Calculations on Mo5Hf (space group P4/mmm) with r2SCAN-L yield a calculated band gap of 0.0 eV.

Calculations on Sn2MgPb2S5 (space group R-3m) (at the lattice parameters of Pb2CdSn2S5) with vdW-DF3-opt1 (remark: doubtful: the gap is so narrow that the bands may be crossed or inverted) yield a calculated band gap of 0.1 eV.

Calculations on Sn5GeSi3C (space group Cm) (-4.5% biaxial (001) strain at constant perpendicular cell length) with DFT-HSE06 yield a calculated band gap of 0.0 eV.

Calculations on magnesium orthogermanate (Mg2GeO4) (space group Imma) (at a pressure of 12 GPa) with SCAN0 yield a calculated band gap of 6.3 eV. In experiments on Mg2GeO4 (spinel, Fd-3m), the optical gap is 5.1 eV (film, spectroscopic ellipsometry).

With LDA+SOC, we obtain for WSTe (space group P-3m1) (+1.6% (0001) biaxial strain) a calculated band gap of 0.2 eV.

With DFT-r2SCAN, we obtain for TiZrCN (space group R3m) (on the lattice of HfZrCN) a calculated band gap of 0.0 eV.

With N12, we obtain for NaBaSeF (space group P4/nmm) (on the lattice of NaBaTeF) a calculated band gap of 2.1 eV.

Calculations on cubic zinc sulfide (under +1.5% shear between [110] and [001]) with TPSSh yield a calculated band gap of 3.0 eV. In the lab, unstrained ZnS (zincblende, F-43m) shows a band gap of 3.54 eV (300 K, direct).

Calculations on YScN2 (space group P-3m1) with AK13 yield a calculated band gap of 0.8 eV.

Calculations on LaGeAl (space group P-6m2) with WC yield a calculated band gap of 0.0 eV. As measured, LaGeAl (body-centred tetragonal, LaPtSi type, I41md) has a band gap of 0 eV (metallic, no gap).

Calculations on In3AgLa2 (space group P3m1) (at a pressure of 6 GPa) with HISS yield a calculated band gap of 0.0 eV.

With HISS, we obtain for Mo2W (space group P-1) (+3% biaxial (010) strain at constant perpendicular cell length) a calculated band gap of 0.0 eV.